Simulation summary

* diaspore (AlO(OH)) in Pnma: PBE modulus of elasticity in shear (isotropic) 110 GPa, E_iso 262 GPa, effective isotropic Poisson ratio 0.192, single-crystal elastic constant C11 302 GPa, single-crystal elastic constant C12 88.9 GPa, single-crystal elastic constant C13 64.5 GPa; vs experiment: shear modulus 117.2 GPa (by Brillouin spectroscopy, on a single crystal)
* Cr23C6 in Fm-3m: r2SCANh net magnetic moment μ 0.14 μB/atom
* double perovskite barium gadolinium niobate in I4/m: B3LYP spin contribution to the Gd magnetic moment 6.85 Bohr magnetons
* BiO(IO3) in Pca21: BEEF-vdW volume 16.0 Å³ per atom; vs experiment: volume 14.96 Å³/atom (296 K, diffraction)